Formula	Space group	System	Theory	Remark	Result	measured
rock-salt ZnO doped with 25 at.% Sr (cation basis)	-	σ = 0, single SQS configuration, Zn36Sr12O48	DFT (LDA)	not checked against measurements	lattice constant a 4.489 Å	-
wurtzite Al0.67Sc0.33N with Ti on 8.33% of the cation sites and C on 8.33% of the anion sites	-	stress-free, one quasi-random Al28Sc16Ti4C4N44 cell	r2SCAN+rVV10	not checked against measurements	lattice constant a 3.306 Å; lattice constant c 4.939 Å	-
half-Heusler MgPdSb	-	-	RPBE	-	a 6.409 Å	a = 6.284 Å (polycrystal, powder XRD)
Pd2Be	I4/mmm, #139	-	RPBE	-	a 2.797 Å; lattice parameter c 9.943 Å	a = 2.75, c = 9.715 Å (295 K, powder X-ray diffraction)
polar orthorhombic (Pca21) Hf0.5Zr0.5O2 with Ca on 3.12% of the cation sites and compensating vacancies on 1.56% of the O sites	-	(111) film at -1% biaxial strain, one quasi-random Zr16Hf15CaO63 cell	DFT (PBEsol)	not checked against measurements	lattice constant a 5.221 Å; cell length b 5.026 Å; lattice constant c 5.061 Å	-
hafnium digermanide	Cmcm, #63	c < a < b setting	DFT (r2SCAN)	-	a 3.787 Å; unit cell dimension b 15.036 Å; lattice parameter c 3.749 Å	a = 3.815, b = 15.004, c = 3.78 Å (diffraction, on the paper's own axes)
HfO2:Ca (Pca2₁, 6.25% cation-site substitution, 3.12% of O sites vacant for charge balance)	-	(111) film, εxx = εyy = 0%, single SQS cell (Hf30Ca2O62)	r2SCAN+rVV10	not checked against measurements	lattice constant a 5.238 Å; cell length b 5.023 Å; lattice constant c 5.088 Å	-
polar orthorhombic (Pca21) HfO2 with La on 6.25% of the cation sites and Nb on 6.25% of the cation sites	-	σ = 0, single SQS configuration, Hf28La2Nb2O64	r2SCAN+rVV10	not checked against measurements	lattice constant a 5.257 Å; cell length b 5.058 Å; lattice constant c 5.080 Å	-